RbNbCl6 (space group R-3m), S substituting for Cl (S_Cl), sublattice concentration 1/24 by DFT-HSE06 (remark: doubtful) -> calculated maximum bandgap in the neighbourhood of the Fermi energy 1.435 eV
ThTa2O7 (space group P-1), neutral vacant O site (Va_O) (site 4 of 7), cell size N_atoms = 40 by DFT-PBEsol (remark: doubtful: it relaxed to a cell whose proportions differ from the given one's by over 8%) -> calculated maximum bandgap in the neighbourhood of the Fermi energy 2.500 eV, calculated energy of the lowest unoccupied state relative to the highest occupied state 0.000 eV
Zn4Se3Te (space group Pmm2), neutral vacant Se site (Va_Se) (site 1 of 2), cell size N_atoms = 32 by r2SCAN+D3(BJ) -> calculated maximum bandgap in the neighbourhood of the Fermi energy 1.832 eV, calculated energy of the lowest unoccupied state relative to the highest occupied state 1.832 eV
Sn3PtS6Te2 (space group Cm), In substituting for Sn (In_Sn) (next to 4 S and 2 Te), sublattice concentration 1/12 by DFT-HSE06 -> calculated maximum bandgap in the neighbourhood of the Fermi energy 0.353 eV, calculated energy of the lowest unoccupied state relative to the highest occupied state 0.000 eV
rutile (titania) by DFT-HSE06 -> calculated maximum bandgap in the neighbourhood of the Fermi energy 3.383 eV, calculated energy of the lowest unoccupied state relative to the highest occupied state 3.383 eV [experiment: band gap = 2.9 eV (rutile, indirect)]
SrYCuS3 (space group Cmcm) by HSEsol -> calculated maximum bandgap in the neighbourhood of the Fermi energy 2.332 eV, calculated energy of the lowest unoccupied state relative to the highest occupied state 2.332 eV
Pb7S2Se2Te3 (space group P-1), Sn substituting for Pb (Sn_Pb) (next to 2 S and 4 Se), sublattice concentration 1/14 by DFT (LDA) -> calculated maximum bandgap in the neighbourhood of the Fermi energy 0.216 eV, calculated energy of the lowest unoccupied state relative to the highest occupied state 0.216 eV
LiTiIrSi (space group F-43m), Mg substituting for Li (Mg_Li), sublattice concentration 1/16 by HISS -> calculated maximum bandgap in the neighbourhood of the Fermi energy 2.136 eV, calculated energy of the lowest unoccupied state relative to the highest occupied state 0.000 eV
Sr3ScCrO6 (space group R-3c) by DFT-r2SCAN (remark: not the ground state) -> calculated maximum bandgap in the neighbourhood of the Fermi energy 2.319 eV, calculated energy of the lowest unoccupied state relative to the highest occupied state 2.319 eV
Cd2SSe (space group P3m1), neutral S-on-Cd antisite (next to 4 S), 32-atom cell by PBE0@PBE -> calculated maximum bandgap in the neighbourhood of the Fermi energy 2.274 eV, calculated energy of the lowest unoccupied state relative to the highest occupied state 2.274 eV
lithium sulphate (space group Cmcm), neutral Li-on-S antisite (Li_S), cell size N_atoms = 42 by DFT-HSE06 -> calculated maximum bandgap in the neighbourhood of the Fermi energy 3.288 eV, calculated energy of the lowest unoccupied state relative to the highest occupied state 2.195 eV, total spin magnetic moment of the cell 5 μ_B, largest on-site spin moment 1.162 μ_B
Sn2Pt2S7Te (space group Cm), neutral S vacancy (site 1 of 5), 24-atom cell by DFT-HSE06 -> calculated maximum bandgap in the neighbourhood of the Fermi energy 0.955 eV, calculated energy of the lowest unoccupied state relative to the highest occupied state 0.955 eV
BaAg2SnSe3Te (space group P1), In substituting for Sn (In_Sn), sublattice concentration 1/4 by DFT-PBEsol (remark: doubtful: the result may have an error that comes from the set-up or the analysis) -> calculated maximum bandgap in the neighbourhood of the Fermi energy 0.242 eV
wolframite-type nickel molybdate, Cu substituting for Ni (Cu_Ni), sublattice concentration 1/4 by GW (G0W0 from r2SCAN) (remark: not the ground state; doubtful) -> calculated maximum bandgap in the neighbourhood of the Fermi energy 1.334 eV [experiment: undoped NiMoO4 (P2/c): band gap = 1.7 eV (polycrystal, 295 K, optical reflectance edge)]
digallium pentatelluride (space group I4/m) by DFT-HSE06 -> calculated maximum bandgap in the neighbourhood of the Fermi energy 1.641 eV, calculated energy of the lowest unoccupied state relative to the highest occupied state 1.641 eV [experiment: Ga2Te5 (I4/m): smallest direct gap = 1.36 eV (film, optical absorption corrected for scattering)]
indium monosulfide (space group Pnnm) by DFT-r2SCAN -> calculated maximum bandgap in the neighbourhood of the Fermi energy 1.774 eV, calculated energy of the lowest unoccupied state relative to the highest occupied state 1.774 eV [experiment: band gap = 2.07 eV (orthorhombic, 4.2 K)]
In2Ga3P2Sb3 (space group Cm) by DFT-r2SCAN -> calculated maximum bandgap in the neighbourhood of the Fermi energy 0.272 eV, calculated energy of the lowest unoccupied state relative to the highest occupied state 0.272 eV
In7P2Sb5 (space group P1) by DFT-HSE06 -> calculated maximum bandgap in the neighbourhood of the Fermi energy 0.265 eV, calculated energy of the lowest unoccupied state relative to the highest occupied state 0.265 eV
Ga3Al3N5P (space group Cm), neutral vacant N site (Va_N) (site 4 of 5), cell size N_atoms = 36 by DFT-HSE06 (remark: doubtful) -> calculated maximum bandgap in the neighbourhood of the Fermi energy 0.456 eV
CdHgZn2S4 (space group I-4) by DD-PBE0 -> calculated maximum bandgap in the neighbourhood of the Fermi energy 1.920 eV, calculated energy of the lowest unoccupied state relative to the highest occupied state 1.920 eV
Y2Sc5InN8 (space group R3m), C substituting for N (C_N) (site 3 of 8), sublattice concentration 1/24 by DFT-HSE06 (remark: doubtful: a hybrid seldom loses a moment, so this one has probably kept a false state from its start) -> calculated maximum bandgap in the neighbourhood of the Fermi energy 0.583 eV, calculated energy of the lowest unoccupied state relative to the highest occupied state 0.000 eV, total spin magnetic moment of the cell 0.000 μ_B, largest on-site spin moment 0.000 μ_B
zinc silicate (space group I-42d), Na substituting for Si (Na_Si), sublattice concentration 1/6 by DFT-PBEsol -> calculated maximum bandgap in the neighbourhood of the Fermi energy 2.185 eV, calculated energy of the lowest unoccupied state relative to the highest occupied state 0.000 eV [experiment: undoped Zn2SiO4 (willemite, R-3): band gap = 5.4 eV]
Ga7AlP8 (space group R3m) by DFT-HSE06 -> calculated maximum bandgap in the neighbourhood of the Fermi energy 2.252 eV, calculated energy of the lowest unoccupied state relative to the highest occupied state 2.252 eV
BaBe2ZnB2O6F2 (space group P-3), N substituting for O (N_O), 5.56% N-doped by DFT-HSE06 -> calculated maximum bandgap in the neighbourhood of the Fermi energy 3.195 eV, calculated energy of the lowest unoccupied state relative to the highest occupied state 3.037 eV, total spin magnetic moment of the cell 1 μ_B, largest on-site spin moment 0.498 μ_B
Zr6CoCl15 (space group Im-3m) by DFT-r2SCAN -> calculated maximum bandgap in the neighbourhood of the Fermi energy 1.310 eV, calculated energy of the lowest unoccupied state relative to the highest occupied state 1.310 eV
K2TeI4 (space group I4/mmm) by DFT-HSE06 -> calculated maximum bandgap in the neighbourhood of the Fermi energy 2.316 eV, calculated energy of the lowest unoccupied state relative to the highest occupied state 2.316 eV
Y2O2BrI (space group P4mm) by HSE06+D3(BJ) -> calculated maximum bandgap in the neighbourhood of the Fermi energy 4.572 eV, calculated energy of the lowest unoccupied state relative to the highest occupied state 4.572 eV
Mg3Zn5S5Se3 (space group Pm), In substituting for Zn (site 4 of 5), 1 in 10 by DFT-PBEsol -> calculated maximum bandgap in the neighbourhood of the Fermi energy 1.387 eV, calculated energy of the lowest unoccupied state relative to the highest occupied state 0.000 eV
gadolinium sesquichloride (space group C2/m), neutral interstitial Gd (Gd_i), cell size N_atoms = 30 by CAM-B3LYP (remark: doubtful) -> calculated maximum bandgap in the neighbourhood of the Fermi energy 2.597 eV, calculated energy of the lowest unoccupied state relative to the highest occupied state 2.597 eV [experiment: undoped Gd2Cl3 (C2/m): band gap = 0.85 eV (from slope of log resistivity vs 1/T, resistivity versus temperature)]
beta-MgMoO4 (space group C2/m), P substituting for Mg (site 1 of 2), 12.5% P by DFT-PBEsol (remark: doubtful) -> calculated maximum bandgap in the neighbourhood of the Fermi energy 2.025 eV [experiment: undoped MgMoO4 (C2/m): band gap = 4.97 eV (single crystal, optical absorption edge)]
pseudo-hollandite TlCr5Se8, neutral Se-on-Cr antisite (Se_Cr) (site 1 of 3), cell size N_atoms = 28 by SCAN+rVV10 -> calculated maximum bandgap in the neighbourhood of the Fermi energy 0.257 eV, calculated energy of the lowest unoccupied state relative to the highest occupied state 0.000 eV
Zn4SeTe3 (space group Pmm2) by DD-RSH-CAM -> calculated maximum bandgap in the neighbourhood of the Fermi energy 2.217 eV, calculated energy of the lowest unoccupied state relative to the highest occupied state 2.217 eV